SrSi6N8 (Imm2); GLLB-SC (remark: doubtful); hole effective mass m_h* harmonically averaged over directions: 2.020 mₑ
VNbO4 (Cmmm); DFT (PBE); density of states within about 0.2 eV of the Fermi energy: 0.549 states/eV per atom; spin polarisation of the electronic states near the Fermi level: 82.39 %; maximum spin magnetic moment on a single atom: 1.222 Bohr magnetons
TaCrN2 (P4/mmm); revTPSS (remark: doubtful); mean carrier speed at the Fermi energy: 6.126 10⁵ m/s
BaVO2S (Pmm2), +0.75% uniaxial strain along [010]; rev-vdW-DF2; density of states within about 0.2 eV of the Fermi energy: 0.420 states/eV per atom; spin polarisation of the electronic states near the Fermi level: 75.76 %; maximum spin magnetic moment on a single atom: 0.730 Bohr magnetons
Cd2SeTe (P3m1), -0.5% biaxial strain in the (11-20) plane; HSE06@PBE; calculated lowest direct bandgap: 0.994 eV
Sc2InN3 (I4/mmm); HSEsol; calculated lowest direct bandgap: 1.598 eV
monoclinic HfO2 (P21/c); HSE06@PBE; calculated bandgap: 5.9 eV [measured: band gap = 5.8 eV (monoclinic)]
Ni4N (Pm-3m); SevenNet-l3i5 (machine-learned potential); formation energy: 0.1 eV per atom
Ti3Mo3Co7 (R3m), +1.5% biaxial strain in the (11-20) plane, other dimensions held; EAM (force field); strain energy per atom: 6.803 meV atom⁻¹; ⟨σ_∥⟩ (tension positive): 5.127 GPa
ScCuSTe (Pmm2); DFT (PBEsol); volume per atom: 21 A^3/atom
Ba2ZrTiO6 (Pmm2), +0.75% uniaxial strain along [001]; PET-MAD-S 1.6 (machine-learned potential); volume per atom: 14 A^3/atom
SbSe3 (P4/mmm), +5.4% shear strain between [001] and [100]; PET-OMat-S (machine-learned potential); lowest zone-center optical phonon frequency (negative if imaginary): 38.35 cm⁻¹
wurtzite InSb (P63mc), +1% biaxial strain in the (0001) plane; DFT-LDA (remark: without LO-TO splitting); highest Γ-point phonon frequency: 176 cm⁻¹ [measured: unstrained InSb (zincblende, F-43m): highest zone-centre phonon = 179.6 cm⁻¹ (300 K, polarized micro-Raman)]
AgZn2InSe4 (I-42m); SevenNet-0 (machine-learned potential); formation energy: -0.6 eV per atom
SrPbTi2O6 (P4/mmm), +2.4% biaxial strain in the (001) plane; DFT (r2SCAN); calculated bandgap: 2.2 eV [measured: Pb0.5Sr0.5TiO3 (alloy): optical gap = 3.55 eV (film)]
FeSi-type RuSi; DFT-LDA (remark: doubtful: it includes the strain energy of another functional's geometry); formation energy: -0.7 eV per atom [measured: RuSi (phase not stated): formation enthalpy = -67 kJ/mol (298 K)]